First-principles data

* CaAlLaGa [F-43m]: PET-OMat-S (machine-learned potential) polycrystalline longitudinal elastic wave velocity v<sub>l</sub> 4.167 km s⁻¹, shear sound speed (polycrystalline) 2.396 km s⁻¹, Debye temperature from elastic constants 266.3 K
* Ag<sub>2</sub>GeTe<sub>2</sub>Se [Cmc2<sub>1</sub>]: r²SCAN cell volume per atom 29.4 Å^3/atom
* W<sub>3</sub>V [P4/mmm]: LDA (remark: doubtful) DOS near E<sub>F</sub> (about ±0.2 eV) 0.397 states/eV per atom
* hexagonal palladium monotelluride: r²SCAN cell volume per atom 21.8 Å^3/atom [lab value: volume 21.17 Å³/atom (diffraction)]
* MgZn<sub>3</sub>S<sub>2</sub>Se<sub>2</sub> [Fmm2], constrained to the MgCd<sub>3</sub>S<sub>2</sub>Se<sub>2</sub> lattice: r²SCAN lowest ω<sub>opt</sub>(Γ) (< 0 if imaginary) 73.36 cm^-1
* K<sub>2</sub>Rb<sub>2</sub>SSe [P4mm]: HSE06 cell volume per atom 36.8 Å^3/atom
* chalcopyrite zinc germanium arsenide: HISS computed band-gap energy 1.50 eV [lab value: band gap 1.15 eV]
* Si<sub>5</sub>C<sub>3</sub>Ge<sub>2</sub> [I-4m2], (001) biaxial strain, ε = +0.8%: PET-OMAD-S (machine-learned potential) lowest ω<sub>opt</sub>(Γ) (< 0 if imaginary) 44.26 cm^-1